Computed values

Ge₂CO₆ (space group C2, no. 5)
functional: DFT (PBE)
calculated smallest direct gap: 3.873 eV

In₇P₆As (space group Imm2, no. 44), under uniaxial strain of -1.5% in the [001] direction, other dimensions fixed
functional: DFT (PBE)
calculated smallest direct gap: 0.324 eV

wurtzite InP (space group P6₃mc, no. 186)
functional: PBE+D3(BJ)
calculated smallest direct gap: 0.599 eV
experiment: InP (P63mc): band gap 1.42 eV (nanostructure, 300 K, photoluminescence)

IrCoSi₂ (space group P2₁, no. 4), (001) plane strained biaxially by +3.6%
functional: hybrid DFT (HSE06)
remark: doubtful: the step to a band edge, which was taken from another method's bands, may not hold here
calculated smallest direct gap: 0.346 eV

InGaAlP₃ (space group Cm, no. 8), -4.5% [010] uniaxial strain
functional: GW (G₀W₀@PBE)
calculated smallest direct gap: 1.909 eV

Cu₄In₃GaO₈ (space group P2/m, no. 10), +2% [100] uniaxial strain
functional: DFT (PBEsol)
calculated smallest direct gap: 0.469 eV

akimotoite (MgSiO₃) (space group R3̄, no. 148)
functional: hybrid DFT (HSE06)
calculated smallest direct gap: 8.139 eV
experiment: MgSiO3 (enstatite, Pbca): band gap 8.8 eV (300 K, normal-incidence specular reflectance)

SrPbHfTiO₆ (space group Pmmm, no. 47)
functional: DFT (LDA)
calculated smallest direct gap: 2.344 eV

w-BAs
functional: revPBE
calculated smallest direct gap: 2.059 eV
experiment: BAs (zinc blende, F-43m): smallest direct gap 4.12 eV (300 K, spectroscopic ellipsometry)

SbF₃ (space group Fm3̄m, no. 225)
functional: GW (G₀W₀@PBE)
calculated smallest direct gap: 4.903 eV

layered hexagonal AlN
functional: GW (G₀W₀@PBE)
calculated smallest direct gap: 4.768 eV
experiment: AlN (F-43m): smallest direct gap 5.93 eV (film, spectroscopic ellipsometry)

TiGe (space group F4̄3m, no. 216)
functional: GW (G₀W₀@PBE)
remark: doubtful: the step to a band edge, which was taken from another method's bands, may not hold here
calculated smallest direct gap: 0.370 eV

GeSi₂O₆ (space group C2, no. 5), -0.8% [001] uniaxial strain
functional: PW91
calculated smallest direct gap: 4.440 eV

GaBP₂ (space group R3m, no. 160), (0001) plane strained biaxially by +1.6%
functional: WC
calculated smallest direct gap: 0.995 eV

Ruddlesden–Popper LiLaTiO₄
functional: DFT (PBE)
calculated smallest direct gap: 2.411 eV

TiSiN₂O (space group Cc, no. 9), at 4 gigapascals
functional: DFT (LDA)
calculated smallest direct gap: 2.652 eV

Na₂LiF₃ (space group P3̄m1, no. 164), (0001) plane strained biaxially by -2%
functional: HSE06@PBE
calculated smallest direct gap: 8.884 eV

MgZn₂O₃ (space group Cmc2₁, no. 36)
functional: DFT (PBE)
calculated smallest direct gap: 1.711 eV
experiment: MgZn2O3 (alloy, P63mc): band gap 3.99 eV (film, optical transmission)

BaCaTi₂O₆ (space group I4̄2m, no. 121), cell parameters taken from SrCaTi₂O₆
functional: hybrid DFT (HSE06)
calculated smallest direct gap: 3.696 eV

cubic diamond (C)
functional: PW91
calculated smallest direct gap: 5.599 eV
experiment: smallest direct gap 7.3 eV (diamond, Γ25'v to Γ15c)

CaTiO₃ (space group P4mm, no. 99), cell parameters taken from PbTiO₃
functional: GW (G₀W₀@PBE)
calculated smallest direct gap: 4.915 eV
experiment: unstrained CaTiO3 (orthorhombic perovskite, Pnma): smallest direct gap 3.5 eV (Gamma-Gamma, approximate)

Hf₃ZrO₈ (space group P4̄2m, no. 111)
functional: DFT (r2SCAN)
calculated smallest direct gap: 5.086 eV

MgZnO2 (space group Pm), -2.25% biaxial strain in the (001) plane
functional: HSE06@PBE
calculated smallest direct gap: 3.489 eV
experiment: MgZnO2 (alloy, P63mc): band gap 4.5 eV (film)

InAlPAs (space group Pmm2, no. 25), at 0.5 gigapascals
functional: GW (G₀W₀@PBE)
calculated smallest direct gap: 1.459 eV

CdZnO₂ (space group P3m1, no. 156)
functional: HSE06+D3(BJ)
calculated smallest direct gap: 1.465 eV

TlGaTe₂ (space group I4/mcm, no. 140)
functional: DFT (r2SCAN)
calculated smallest direct gap: 0.830 eV

InGa3P4 (space group P3m1), on the lattice of InGa3As4
functional: PBEsol+D3(BJ)
calculated smallest direct gap: 0.280 eV

WSSe, two-dimensional crystal, isotropic in-plane strain of +1%
functional: hybrid DFT (HSE06)
calculated smallest direct gap: 2.028 eV

Pb₃S₂Se (space group I4/mmm, no. 139), +1% equibiaxial strain in (001), other strain components zero
functional: GLLB-SC
calculated smallest direct gap: 0.945 eV

Cd3Hg2S2Te3 (space group Cm), +3% biaxial strain in the (001) plane
functional: DFT (r2SCAN)
calculated smallest direct gap: 0.386 eV

Al2AsSb (space group R3m), +1.5% shear strain between [1-100] and [0001]
functional: HSE06@PBE
calculated smallest direct gap: 1.185 eV

ScInN₂ (space group R3̄m, no. 166), (0001) plane strained biaxially by +3.6%
functional: r2SCAN0
calculated smallest direct gap: 4.094 eV